First-principles data

Task: estimate the DFT (r2SCAN) result for ScInS3 (space group I4_1/amd).
Answer: K_0 58 GPa

Task: estimate the G₀W₀@r2SCAN result for Zn4O(AsO4)2 (space group P2_1/c) (start: r²SCAN).
Answer: smallest vertical quasi-particle gap at the G₀W₀ level with an r²SCAN reference 4.65 eV and energy difference between the lowest direct and fundamental quasiparticle gaps (G₀W₀, r²SCAN starting point) 0.00 eV

Task: estimate the AMSET without the carriers' screening of phonons (r2SCAN's bands fitted to HSE06's, with spin-orbit coupling) result for MgBeSi2P4 (space group I-4).
Answer: Fröhlich scattering fraction for holes in the impurity-free crystal at 900 K 81 %, best-to-worst-axis S²σ ratio at 900 K from AMSET, at the hole concentration that maximises the best-axis S²σ 1.1, p-type PF_max (AMSET, best axis, 900 K) 44.3 μW/(cm K²), AMSET electrical conductivity at 900 K for a hole concentration of 10¹⁹ cm⁻³ 23 S/cm and hole drift mobility μ computed using AMSET at a carrier density of 10¹⁹ cm⁻³ and 900 K 14 cm² V⁻¹ s⁻¹

Q: What does hybrid DFT (HSE06) give for ZnMoN2 (space group P6_3/mmc) (carriers: electrons)?
A: The HSE06 electron effective mass along the lightest direction is 0.43 m_e, the largest principal electron effective mass (HSE06) is 0.61 m_e, the assured DOS mass m_d* for electrons from HSE06 is 1.74 m_e, the N_v*K* (electrons, HSE06) is 5.9, the assured electron complexity factor (HSE06) is 5.9 and the HSE06 minimum direct CB1–CB2 splitting near the CBM is 1.04 eV.

Q: What does hybrid DFT (HSE06) give for chalcopyrite CuBS2?
A: The calculated minimum direct band gap is 2.74 eV, the density ρ is 4.06 g/cc and the formation energy with respect to competing phases is -47 meV per atom.
Experiment gives it a band gap of 3.61 eV (powder, UV-Vis diffuse reflectance).

Q: What does hybrid DFT (HSE06) give for Mg6VO8 (space group Fm-3m)?
A: The calculated bandgap is 2.95 eV.

Task: estimate the DFT (r2SCAN) result for Bi2ZnO5 (space group Pbca).
Answer: total magnetic moment per atom 0.00 Bohr magnetons per atom

Task: estimate the r2SCAN+rVV10, for the best-conducting or the mean polarisation result for Sc7Ga2Te2 (space group Imm2) (remark: above a zero of ε1 at 0.49 eV that is too damped to count).
Answer: energy of the first plasmon for the polarisation of highest conductivity or averaged over polarisations 14.87 eV

Task: estimate the r2SCAN+rVV10 result for a (1 3 1)-oriented surface of Ca2Au3In5 (space group Cmc2_1).
Answer: specific surface energy 1.03 J/m²

Task: estimate the hybrid DFT (HSE06) result for AgCuTiTe3 (space group C2/m).
Answer: calculated minimum direct band gap 0.71 eV

Q: What does DFT (r2SCAN) give for Ca2Pd2Ge (space group C2/c)?
A: The density ρ is 5.73 g/cc, the formation energy with respect to competing phases is 21 meV per atom, the cohesive energy is 4.05 eV per atom and the electronic density of states at the Fermi level N(E_F) is 0.55 per eV per atom.

Task: estimate the Boltzmann equation in the hybrid HSE06 result for rock salt magnesium monosulfide (space group Fm-3m) (temperature: 300).
Answer: directionally averaged HSE06 κ_L at 300 K 15.7 W m⁻¹ K⁻¹, LTC in the most thermally resistive direction at 300 K from the phonon Boltzmann equation at the HSE06 level 15.71 W m⁻¹ K⁻¹, κ_ph anisotropy ratio (max/min, 300 K, HSE06-BTE) 1.00, average phonon linewidth as a percentage of frequency at 300 K from a BTE calculation at the HSE06 level 1.49 % and fractional contribution of the wave-like channel to κ_ph at T = 300 K (BTE, HSE06 force constants) 1.33 %